Calculated properties

Formula, Symmetry, System, Functional, Remark, Result, observed
3R-NbSe2, R3m, -, rVV10, -, density of states N(E) averaged over approximately E_F ± 0.4 eV 0.759 states/eV per atom, -
BaAu2P4, #70, -1% biaxial strain in the (010) plane, N12, -, computed energy band gap 0.21 eV, -
ilmenite-type calcium stannate, -, -, HSE, -, computed energy band gap 4.81 eV, "band gap 4.4 eV (powder, optical absorption)"
BeHgZnSe3, #44, -, PBEsol+D3, -, volume 21.8 A^3/atom, -
Cu2RhAl3, Cmmm, -, HISS+SOC, -, density of states N(E) averaged over approximately E_F ± 0.2 eV 0.152 states/eV per atom, -
Ag2NaIrH6, #225, -, r²SCAN, -, hole conductivity effective mass (directional harmonic mean) 1.002 m0; maximum zone-centre vibrational frequency of the computational cell 2323 cm^-1, -
RhAg2CuAl4, #156, -, HSE, -, E_f -0.36 eV atom⁻¹, -
monoclinic indium tantalate, -, -, GGA-PBEsol, without LO-TO splitting, top zone-centre optical mode 801 cm^-1, "highest zone-centre phonon 829 cm⁻¹ (powder, Raman scattering)"
ScMnNi4, #216, -, HSE, -, computed energy band gap 0.00 eV, -
AlB2N2P, #119, +3% uniaxial strain along [110], sX-LDA, -, computed min. direct gap 1.858 eV, -
NaCa2BiO, P4/mmm, -, mBJ, -, m_e* 0.23 m0, -
zinc diarsenide, #33, -, SCAN+rVV10, -, volume 22.9 A^3/atom, ZnAs2 (P21/c): volume 23.29 Å³/atom (diffraction)
TiCu2Al, #225, -, EAM (force field), -, volume 14.5 A^3/atom, volume 13.66 Å³/atom (diffraction)
Cs2Zn3Zr2S8, P-1, -, MACE-MPA-0+D3(BJ) (machine-learned potential), -, Hill shear modulus 10.96 GPa; isotropic Young's modulus in the Voigt–Reuss–Hill (VRH) scheme 29.11 GPa; polycrystalline Poisson's ratio ν (Hill average) 0.328; isotropic aggregate V_P 3.369 km s⁻¹; v_t (polycrystal) 1.706 km s⁻¹; Θ_D (elastic) 191.1 K, -
zirconia, #137, -, SCAN+rVV10, -, computed min. direct gap 4.681 eV, "ZrO2 (tetragonal, P42/nmc): smallest direct gap 5.87 eV (film, nanostructure, 5 nm layers in Al2O3 nanolaminate, Al2O3 absorption subtracted, optical transmission and reflection)"
Sc2Ag3, I4/mmm, -, r²SCAN, -, "density of states N(E) averaged over approximately E_F ± 0.2 eV 0.603 states/eV per atom; orientationally averaged unscreened plasma frequency 4.216 eV; ħω_p,ab 4.271 eV; ħω_p,c 4.103 eV; orientation-averaged ρλ product 13.45 10⁻¹⁶ Ω m²; basal-plane ρλ 13.64 10⁻¹⁶ Ω m²", -
ScCoC2, #38, -, GGA-PBEsol, -, density of states N(E) averaged over approximately E_F ± 0.2 eV 0.397 states/eV per atom; Fermi-surface average of v_F 2.716 10⁵ m/s; Hill shear modulus 106.1 GPa; isotropic Young's modulus in the Voigt–Reuss–Hill (VRH) scheme 269.8 GPa; polycrystalline Poisson's ratio ν (Hill average) 0.272; isotropic aggregate V_P 8.076 km s⁻¹, -
ordered Ba0.5Ca1.5IrAgN, #69, -, r²SCAN, -, E_f -0.57 eV atom⁻¹, -
La2LuNi2, #65, -, HSE, -, computed energy band gap 0.00 eV, -
Cl, R-3m, -, rVV10, doubtful: two programs disagree under rVV10, computed energy band gap 1.05 eV, -
Zn2SiO4, I-42d, at 3 GPa, DD-r2SCANH, -, computed min. direct gap 6.601 eV, "Zn2SiO4 (willemite, R-3) at ambient pressure: band gap 5.4 eV"
LiHg2AlSe4, #82, -, GGA-PBEsol, -, m_e* 0.12 m0, -
WRu, #65, -, GGA-PBEsol, -, electron-phonon coupling constant λ 0.360; conduction-electron mean free path at 300 K 11.53 nm, -
VTi2SiC4, #156, -, MACE-MPA-0 (machine-learned potential), -, second-order elastic constant C44 42.59 GPa; polycrystalline Poisson's ratio ν (Hill average) 0.331; isotropic aggregate V_P 7.766 km s⁻¹; v_t (polycrystal) 3.903 km s⁻¹; Θ_D (elastic) 567.7 K, -